[hybrid DFT (HSE06)] C5Mo2Ti3 (C2/m): V/N = 9.9 Å³ per atom
[DFT-PBEsol] CoFeIn2Ti4 (P-1): V/N = 16.3 Å³ per atom
[DFT-PBEsol] BiCuF2S (Cmcm): V/N = 17.3 Å³ per atom
[DFT (r2SCAN)] As2Mo (P21): V/N = 17.1 Å³ per atom; vs experiment: As2Mo (C2): volume 16.77 Å³/atom (diffraction)
[PET-OMat-S (machine-learned potential)] AgCu3Ni2Sn2 (C2/m) (remark: doubtful): V/N = 14.6 Å³ per atom
[DFT-PBEsol] BaSrCd2Hg2 (Imm2): V/N = 27.6 Å³ per atom
[DFT (r2SCAN)] Co3NiSiGe (Pmn21) (remark: doubtful): V/N = 11.0 Å³ per atom
[DFT-PBEsol] Ge3S2Se3Sn2 (Cm): V/N = 22.5 Å³ per atom
[DFT-PBEsol] Cd4ZnSTe4 (C2): V/N = 30.9 Å³ per atom
[hybrid DFT (HSE06)] GaB4AsP3Sb (P1): V/N = 14.6 Å³ per atom
[PET-OMat-S (machine-learned potential)] VNi3RuSi3 (I212121): V/N = 11.9 Å³ per atom
[DFT-PBEsol] Ca6O2SiSn (Fm-3m): V/N = 21.1 Å³ per atom
[r2SCAN+SOC] LaMg2Zn2 (I4/mmm): V/N = 23.0 Å³ per atom
[MACE-MPA-0 (machine-learned potential)] Au2Ca7Pd2 (Imm2): V/N = 28.3 Å³ per atom
[optPBE-vdW] Cl3CrF3La (Fmm2): V/N = 25.4 Å³ per atom
[DFT-PBEsol] Sc3Rh4Cu (R-3m): V/N = 15.1 Å³ per atom
[DFT-PBEsol] F6SnSr (P312): V/N = 17.2 Å³ per atom
[HSE06+D3] Br2ClIn (C2): V/N = 31.2 Å³ per atom
[DFT-PBEsol] Ta2Nb2As3P5 (P1): V/N = 16.4 Å³ per atom
[rVV10] Nb2S10TaV (Pm): V/N = 27.4 Å³ per atom
[PET-OMAD-S (machine-learned potential)] Ga4PdSc5 (P4/mmm): V/N = 18.0 Å³ per atom
[DFT-PBEsol] YPtAg (Cmcm): V/N = 19.8 Å³ per atom
[DFT-PBEsol] GePtTe (P213): V/N = 20.4 Å³ per atom
[r2SCAN+D3(BJ)-ATM] RhPd5 (Cmmm): V/N = 14.6 Å³ per atom
[DFT-PBEsol] IrRuS4 (P21/c): V/N = 14.8 Å³ per atom
[DFT-PBEsol] InGaAl2S6 (R3): V/N = 18.5 Å³ per atom
[DFT-PBEsol] Al4NiRh2Ru (P4mm): V/N = 12.8 Å³ per atom
[DFT (r2SCAN)] RbSmSe2 (R-3m): V/N = 32.6 Å³ per atom; vs experiment: volume 31.26 Å³/atom (153 K, diffraction)
[DFT (r2SCAN)] MnFe2Pt4Ni4 (Immm): V/N = 13.1 Å³ per atom
[MACE-MPA-0 (machine-learned potential)] Cd4LaGd3Pd8 (Pm-3m): V/N = 20.5 Å³ per atom
[hybrid DFT (HSE06)] Ge2HfO8Zr (Imm2): V/N = 11.0 Å³ per atom
[DFT-PBEsol] CaRhFeAs2 (F222): V/N = 16.9 Å³ per atom